Simulation summary

According to r2SCAN meta-GGA, Hf₄RhZn intermetallic (P4/mmm) has a volume of 19.1 Å³/atom.

At the DFT (PBEsol) level, ordered Sn₀.₅Ge₀.₅ (Cm) shows a volume of 28.6 Å³/atom.

At the MACE-MPA-0 (machine-learned potential) level, Mg₂ScNi₃ intermetallic (P4/mmm) shows a volume of 14.7 Å³/atom.

At the MACE-MPA-0 (machine-learned potential) level, Zr₂Fe intermetallic (Cmcm) shows a volume of 18.3 Å³/atom. When Zr2Fe (I4/mcm) is measured, the volume is 19.01 Å³/atom (diffraction).

At the WC level, the cesium lithium zinc telluride CsLiZnTe₂ (I-4m2) shows a volume of 30.2 Å³/atom.

According to DFT (PBEsol), Z-phase TaCrN has a volume of 10.9 Å³/atom.

According to MS-PBEl, the hafnium silicide Hf₃Si₂ (P4/mbm) ((001) plane strained biaxially by +0.5%) has a volume of 17.9 Å³/atom.

At the PET-OMAD-S (machine-learned potential) level, Zr₃Sn intermetallic (P6₃/mmc) shows a volume of 21.5 Å³/atom. Experiment gives Zr3Sn (Pm-3n) a volume of 22.31 Å³/atom (diffraction).

According to HISS, AlCo2Ni (P4/mmm) (remark: doubtful: it relaxed to a cell whose proportions differ from the given one's by over 8%) has a volume of 11.6 Å³/atom.

According to r2SCAN+D4, C2A (Ca₂Al₂O₅) (Ima2) has a volume of 11.2 Å³/atom.

At the optB88-vdW level, alpha-ditantalum carbide (P-3m1) shows a volume of 13.9 Å³/atom. Experimentally, it has a volume of 13.77 Å³/atom (293 K, diffraction).

According to OFR2, MgAgInAl intermetallic (Cm) has a volume of 20.5 Å³/atom.

According to MACE-MPA-0 (machine-learned potential), Nb₃AsN (Pm-3m) has a volume of 15.4 Å³/atom.

According to r2SCAN meta-GGA, MgYScPt2 (I-4m2) (+1% biaxial strain in the (001) plane) has a volume of 21.0 Å³/atom.

At the r2SCAN meta-GGA level, Mo₂WRh₅ intermetallic (Amm2) shows a volume of 14.3 Å³/atom.

At the r2SCAN+D3(BJ)-ATM level, InAlBP₃ (Pmn2₁) shows a volume of 18.5 Å³/atom.